* RePt$_{2}$ in P$\bar{3}$m1, No. 164: DFT-r2SCAN shear modulus G 111 GPa, E 298 GPa
* Bi$_{3}$GaO$_{6}$ in Cmc2$_{1}$, No. 36: r²SCAN+rVV10 magnetic moment per atom 0.00 μB/atom
* pyrope (Mg$_{3}$Al$_{2}$Si$_{3}$O$_{12}$): a hybrid's calculation of manganese's light (HSE06 ΔSCF on r²SCAN+U's structure, scaled to measurement) E$_{em}$(Mn²⁺) 2.17 eV
* NiAuBi$_{3}$ in P2$_{1}$/m, No. 11: r²SCAN+rVV10 crystal density 12.01 g/cm³, ΔE vs. competing phases 14 meV atom⁻¹, crystal binding energy relative to isolated atoms 3.26 eV atom⁻¹, DOS(E$_{F}$) 0.42 per eV per atom
* Mg$_{2}$As$_{2}$O$_{7}$(110) surface in C2, No. 5: DFT-r2SCAN surface energy σ 0.62 J m⁻²
* Ni2ZnSn2 in P-3m1, (0001) surface, no spin: DFT-r2SCAN vacuum work function 4.75 eV
* GdSn$_{3}$V$_{7}$WO$_{28}$ in P1, No. 1: DFT-r2SCAN (remark: the magnetic order is undecided) magnetic moment per atom 0.17 μB/atom
* La4Rh2Au in I-42d: r²SCAN+rVV10 shear modulus G 13 GPa, E 36 GPa
* Cs$_{2}$Pd$_{3}$Te$_{4}$ in Fmmm, No. 69, H interstitial: r²SCAN+rVV10, against HSE06's band edges donor energy level below the bottom of the conduction band 0.51 eV, deepest defect level measured from the nearest band edge 0.51 eV, formation energy of H_i⁺ at the VBM 1.11 eV
* EuCuSb in P6$_{3}$/mmc, No. 194: r²SCAN+rVV10 compression modulus 59 GPa
* Co$_{3}$GeAs$_{2}$ in P$\bar{6}$2m, No. 189: DFT-r2SCAN magnetic moment per atom 0.00 μB/atom
* Mn$_{2}$Ti$_{3}$SnO$_{12}$ in P2$_{1}$, No. 4: r²SCAN+U O vacancy formation energy E$_{vac}$ at the surface 0.57 eV
* RuPd in R-3m: DFT-r2SCAN magnetic moment per atom 0.00 μB/atom
* NaCuO in I4/mmm: DFT-HSE06 calculated band-gap energy 2.68 eV
* Ba$_{2}$MgH$_{6}$ in P$\bar{3}$m1, No. 164, substitutional Cs impurity at the Ba site: r²SCAN+rVV10, against HSE06's band edges donor energy level below the bottom of the conduction band 2.04 eV, energy of the defect's acceptor level (E$_{VBM}$ = 0) 1.57 eV, deepest defect level measured from the nearest band edge 1.57 eV
* VFe3B4 in Pmm2, (111) surface: DFT-r2SCAN surface energy σ 2.45 J m⁻²